Simulation summary

revTPSS predicts that Li$_{2}$Pb$_{2}$Mg$_{2}$O$_{5}$ in P-3m1 (fixed Li$_{2}$Ba$_{2}$Mg$_{2}$O$_{5}$ cell) has a computed minimum direct band gap of 0.958 eV.
revPBE gives ordered AgTa$_{0.5}$Nb$_{0.5}$O$_{3}$ in C2 a computed minimum direct band gap of 1.560 eV.
HSE06@PBE gives MgCdZnO$_{3}$ in P3m1 ((11-20)-plane biaxial strain: -1%) a computed minimum direct band gap of 2.772 eV.
PW91 gives NaLiTa2O6 in Cmmm a computed minimum direct band gap of 2.787 eV.
GW (G0W0 from LDA) predicts that alpha-CsCl in Pm-3m ((001)-plane biaxial strain: -0.75%) has a computed minimum direct band gap of 7.864 eV. When unstrained CsCl (Pm-3m) is measured, the band gap is 8.3 eV.
GLLB-SC predicts that ordered Ga$_{0.5}$Al$_{0.5}$N in P3m1 has a computed minimum direct band gap of 4.568 eV.
HSE06@PBE predicts that hexagonal GeSb4Te7 in P-3m1 (+6.75% shear strain between [11-20] and [0001]) (remark: doubtful: the step to a band edge, which was taken from another method's bands, may not hold here) has a computed minimum direct band gap of 0.201 eV.
HSE06@PBE gives a two-dimensional structure of ZrPtS$_{4}$ (-1% in-plane uniaxial strain perpendicular to the shortest lattice vector) a computed minimum direct band gap of 1.952 eV.